DFT-PBE predicts that monoclinic Ga$_{2}$AlN$_{3}$ (gallium aluminum nitride) (#12) has a formation energy per atom of -0.35 eV/atom.

Tersoff (force field) gives diamond cubic elemental silicon a Hill shear modulus of 51.68 GPa, a modulus of elasticity (Hill average) of 131.8 GPa, an elastic stiffness constant C$_{11}$ of 142.5 GPa, an elastic stiffness constant C$_{12}$ of 75.38 GPa, an elastic stiffness constant C$_{44}$ of 69.02 GPa and a Poisson's ratio from the Hill-averaged bulk and shear moduli of 0.275. In experiments on it, the shear modulus is 66.2 GPa, the Young's modulus is 165 GPa, the C11 is 165.64 GPa (diamond, single crystal), the C12 is 63.9 GPa (diamond cubic, single crystal, 300 K, picosecond acoustics phonon imaging), the C44 is 79.6 GPa (single crystal, 298 K, adiabatic) and the Poisson's ratio is 0.28 (diamond cubic, 300 K, (100) orientation).

DFT-PBEsol gives Mg4GeSiO8 (P3m1) (remark: doubtful: it includes the strain energy of another functional's geometry) a formation energy per atom of -2.56 eV/atom.

SevenNet-0 (machine-learned potential) predicts that rock-salt strontium monoselenide (#225) (uniaxial strain ∥ [001]: -2.4%) has a volume of 30.8 Å³/atom. When unstrained SrSe (Fm-3m) is measured, the volume is 30.23 Å³/atom (diffraction).

DFT-PBEsol gives Cu2In2SSe3 (C2) (remark: doubtful: it includes the strain energy of another functional's geometry) a formation energy per atom of -0.43 eV/atom.

vdW-DF-cx predicts that rhombohedral GeSi$_{3}$C$_{6}$ (#160) (pressure: 4 GPa) has a density of states within about 0.2 eV of the Fermi energy of 0.203 states/eV per atom.

PBE+U gives tetragonal BaEu$_{3}$I$_{8}$ (barium europium iodide) (#139) a maximum spin magnetic moment on a single atom of 6.750 μ_B.

LAK gives rhombohedral Pb$_{4}$SSe$_{2}$Te (#160) (remark: doubtful) an electron effective mass of 0.18 m_0.

DFT-PBE predicts that hcp elemental silver (-3.6% equibiaxial strain in (0001)) has a lowest optical phonon frequency at Γ (imaginary shown as negative) of 56.29 cm^-1.

MACE-MPA-0 (machine-learned potential) predicts that tetragonal TiSi$_{5}$N$_{8}$ (#82) has a lowest optical phonon frequency at Γ (imaginary shown as negative) of 131.1 cm^-1.

DFT-r2SCAN gives KAu3S2 (C2/m) (+2.25% uniaxial strain along [001], other dimensions held) a mean NN distance of 2.478 Å, a distance from sulfur to the closest atom in its first coordination shell of 2.308 Å and a first-shell S bond distance (max.) of 2.338 Å.

DFT (LDA) gives rhombohedral InGaO$_{2}$ (indium gallium oxide) (#160) a density of states within about 0.2 eV of the Fermi energy of 0.125 states/eV per atom.

GLLB-SC predicts that tetragonal MgSnZn$_{2}$O$_{4}$ (magnesium tin zinc oxide) (#111) (remark: doubtful) has a hole conductivity effective mass (directional harmonic mean) of 2.035 m_0.

r2SCAN+rVV10 gives MoVSn2Se8 (P2/m) (remark: doubtful: it includes the strain energy of another functional's geometry) a formation energy per atom of -0.45 eV/atom.

WC predicts that δ′-niobium mononitride (#194) has a density of states within about 0.2 eV of the Fermi energy of 0.201 states/eV per atom and an avg. Fermi velocity v$_{F}$ of 4.733 10⁵ m/s.

DFT-PBE predicts that monoclinic nickel diarsenide (#15) (remark: doubtful: the k-points may have missed a band edge, or a crossing of bands) has a calculated minimum vertical band gap of 0.544 eV. In the lab, NiAs2 (β, rammelsbergite, marcasite type, Pnnm) shows a band gap of 0.05 eV (ceramic, approximate thermal gap from 400-500 K data, sintered sample, resistivity versus temperature).